Task: estimate the LDA result for the Cl_At^× defect in AtCl5La2 [Pm] (32-atom cell).
Answer: theoretical largest gap near EF 3.155 eV and theoretical electronic gap between occupied and empty levels 3.155 eV

Task: estimate the vdW-DF-cx result for the Ni_C defect in CN4Si2 [Aea2] (25% Ni).
Answer: theoretical largest gap near EF 2.539 eV and theoretical electronic gap between occupied and empty levels 1.150 eV

Task: estimate the GGA-PBEsol result for the Sr_K defect in orthorhombic perovskite potassium metaniobate (1 in 6).
Answer: theoretical largest gap near EF 1.710 eV and theoretical electronic gap between occupied and empty levels 0.000 eV

Q: What does r2SCANh give for the As_S defect (site 1 of 2) in S2TeZn3 [Cc] (1 in 12)?
A: The theoretical largest gap near EF is 1.934 eV and the theoretical electronic gap between occupied and empty levels is 0.000 eV.

Q: What does WC give for the V_Ga^× defect (site 5 of 5) in AlGa5N6 [Pm] (24-atom cell)?
A: The theoretical largest gap near EF is 0.877 eV and the theoretical electronic gap between occupied and empty levels is 0.000 eV.

Task: estimate the HSE06 result for a neutral Zn-on-Hg antisite (site 1 of 3) in CdHg4Zn3Te8 [Cmm2] (32-atom cell).
Answer: theoretical largest gap near EF 0.890 eV and theoretical electronic gap between occupied and empty levels 0.890 eV

Task: estimate the GGA-PBEsol result for the Br_Te defect in Li8N2Te [I41md] (1 in 4) (remark: doubtful: this method may have relaxed the cell to another structure than the given one).
Answer: theoretical largest gap near EF 1.820 eV

Experiment gives Mg0.5Zn0.5O (alloy) a band gap of 4.5 eV (film, metastable solid solution).
Q: What does HSE06@PBE give for the He_i^× defect in ordered Mg0.5Zn0.5O [P3m1] (36-atom cell)?
A: The theoretical largest gap near EF is 3.744 eV and the theoretical electronic gap between occupied and empty levels is 3.744 eV.

In experiments on undoped TeO3 (VF3-type rhombohedral (phase I, beta-TeO3), R-3c), the band gap is 3.25 eV (powder).
Task: estimate the r²SCAN result for the Mn_Te defect in beta-tellurium(VI) oxide (12.5% Mn).
Answer: theoretical largest gap near EF 1.440 eV and theoretical electronic gap between occupied and empty levels 0.000 eV

Q: What does HISS give for the N_O defect in a sheet of CdI2O2Pb2 (1 in 10) (remark: doubtful)?
A: The theoretical largest gap near EF is 1.831 eV.

Task: estimate the HSE06 result for Ba5Bi2O2 [C2/m].
Answer: theoretical largest gap near EF 1.436 eV and theoretical electronic gap between occupied and empty levels 1.436 eV

Q: What does HSE06 give for a two-dimensional (2D) nanosheet of Pd2PtSe3Te3?
A: The theoretical largest gap near EF is 1.013 eV and the theoretical electronic gap between occupied and empty levels is 1.013 eV.